Simulation summary

PBEsol gives Mo2CrPdN (P4/mmm) a calculated band gap of 0.00 eV.
PBEsol predicts that Li4MnPd5 (P4/mmm) (remark: not the ground state; doubtful: two programs disagree under PBEsol) has a DOS within ~0.2 eV of EF of 0.328 states/eV per atom and a largest single-site spin moment (m_max) of 3.862 μ_B.
MEAM (force field) gives PtNi7 (P-6m2) (-2.4% biaxial strain in the (0001) plane) a volume per atom of 11.1 Å³/atom.
PBEsol predicts that CuInTe2 (Pmn21) (+1.5% biaxial strain in the (001) plane) has a calculated band gap of 0.00 eV. As measured, unstrained CuInTe2 (chalcopyrite, I-42d) has a band gap of 0.95 eV (298 K).
r2SCAN gives PbNbNO2 (P4/mmm) (at 3 GPa) a volume per atom of 13.2 Å³/atom.
r2SCAN predicts that cubic ZrO2 (Fm-3m) has a ρ of 6.200 g cm⁻³, a mean distance to the closest neighbouring atom of 2.205 Å, a cell parameter a of 5.092 Å and a mean bond length between the Zr site and its 6 nearest neighbours of 2.205 Å. As measured, ZrO2 (Fm-3m) has a density of 5.9 g/cm³ (cubic, stabilised with CaO) and a = 5.07 Å (fluorite).
rVV10 predicts that C14H22CuN4 (P-1) has a volume per atom of 8.2 Å³/atom. As measured, it has a volume of 8.91 Å³/atom (173 K, diffraction).
r2SCAN+rVV10 gives CoPt5Zn4 (P4/mmm) (+1% biaxial strain in the (001) plane) a DOS within ~0.2 eV of EF of 0.322 states/eV per atom, a degree of spin polarisation around EF of -32.39 % and a largest single-site spin moment (m_max) of 2.249 μ_B.
vdW-DF3-opt1 gives Nb2Ag (I4/mmm) a ΔEf of 0.11 eV per atom.
WC predicts that Sc2Pt6B (Fm-3m) has a DOS within ~0.2 eV of EF of 0.704 states/eV per atom.
evGW@r2SCAN predicts that Cs2Ag2HfS4 (C222) (on the lattice of Cs2Na2HfS4) has a calculated lowest direct bandgap of 4.250 eV.
HSEsol predicts that CrMoP2 (P-6m2) (P-6m2 order with 19% unlike pairs) has a calculated band gap of 0.00 eV.